Hg₂Cd₂SeSTe₂ (space group Pmm2), (010)-plane biaxial strain: -0.75% by PBEsol => mean atomic volume 30.1 Å³/atom
Zn₄MgO₅ (space group I4̄m2) by SevenNet-0 (machine-learned potential) => mean atomic volume 12.4 Å³/atom
tin carbide (space group P6₃mc), under uniaxial strain of -1.6% in the [11̄00] direction by PBE => mean atomic volume 16.3 Å³/atom
TaScBa₂O₆ (space group P4/mmm) by PET-OMat-S (machine-learned potential) => mean atomic volume 14.4 Å³/atom
Ge (space group Ia-3) by PBE => mean atomic volume 22.0 Å³/atom [experiment: Ge (Fd-3m): volume = 22.63 Å³/atom (298 K, diffraction)]
Si₂GeSn (space group P3m1), (112̄0)-plane biaxial strain: +2.4% by r2SCAN => mean atomic volume 24.7 Å³/atom
PbPtSeTe (space group P4/mmm) by PBEsol => mean atomic volume 23.9 Å³/atom
WAgO₃ (space group Pm3̄m) by r2SCAN => mean atomic volume 11.8 Å³/atom
InGaAsBi (space group Pmm2), (100)-plane biaxial strain: -2.4% by PET-MAD-S 1.6 (machine-learned potential) => mean atomic volume 29.3 Å³/atom
SnNbBa₂O₆ (space group P4/mmm), (001)-plane biaxial strain: -0.75% by PBE => mean atomic volume 14.8 Å³/atom
YScAl2N4 (space group P2/m), -1% biaxial strain in the (001) plane by LDA => mean atomic volume 10.2 Å³/atom
AlGaIn₂Sb₄ (space group Pmm2), under uniaxial strain of +2% in the [010] direction by MACE-MPA-0 (machine-learned potential) => mean atomic volume 33.1 Å³/atom
ZnSiN2 (space group P3m1) by PET-OMAD-S+D3(BJ) (machine-learned potential) => mean atomic volume 10.3 Å³/atom
Hg₆SSe₅ (space group P3m1) by PET-MAD-S 1.6 (machine-learned potential) => mean atomic volume 29.2 Å³/atom
AlGaIn₂S₆ (space group P6̄m2), at 1 GPa by PBEsol => mean atomic volume 20.4 Å³/atom
GST124 (space group R3̄m) by PBE => mean atomic volume 30.8 Å³/atom
Pt5InP (space group P4/mmm), +0.75% biaxial strain in the (001) plane by PBEsol => mean atomic volume 15.7 Å³/atom
chalcopyrite zinc germanium arsenide (space group I4̄2d) by r2SCAN => mean atomic volume 22.5 Å³/atom [experiment: volume = 22.40 Å³/atom (diffraction)]
Ni₉PtFe₂ (space group P4/mmm) by PBEsol => mean atomic volume 11.0 Å³/atom
Mo₃W (space group P4/mmm), (001)-plane biaxial strain: +1.5% by MACE-MPA-0 (machine-learned potential) => mean atomic volume 16.0 Å³/atom
B₅NP₄ (space group R3m) by GFN1-xTB (tight binding) => mean atomic volume 10.8 Å³/atom
Ti₃HfSi₈ (space group Amm2), (100)-plane biaxial strain: -1% by PET-OMat-S (machine-learned potential) => mean atomic volume 14.7 Å³/atom
Ni₆Sr₃P₂Sb₄ (space group Immm) by PBE => mean atomic volume 19.5 Å³/atom
GaBNP (space group P6̄m2), (0001)-plane biaxial strain: -1.2% by CHGNet 0.3.0+D3(BJ) (machine-learned potential) => mean atomic volume 14.8 Å³/atom
CdNb (space group Pmma) by SevenNet-l3i5 (machine-learned potential) => mean atomic volume 19.1 Å³/atom
Ti₃ZrN₄ (space group Pm3̄m) by revPBE => mean atomic volume 10.5 Å³/atom
ZnCdO₂ (space group P4̄m2), (100)-plane biaxial strain: -0.5% by PBEsol => mean atomic volume 13.8 Å³/atom
NbFe₃Li₃O₈ (space group R3̄m) by PET-OMat-S (machine-learned potential) => mean atomic volume 10.7 Å³/atom
RuTaSe₄ (space group P2₁/c) by PBEsol => mean atomic volume 19.4 Å³/atom
chalcopyrite silver gallium selenide (space group I4̄2d) by PET-OMAD-S (machine-learned potential) => mean atomic volume 24.3 Å³/atom [experiment: volume = 24.26 Å³/atom (diffraction)]
SnOS (space group P2₁3) by r2SCAN => mean atomic volume 15.7 Å³/atom
HfNb3N4 (space group C2/m) by PET-OMat-S (machine-learned potential) => mean atomic volume 11.1 Å³/atom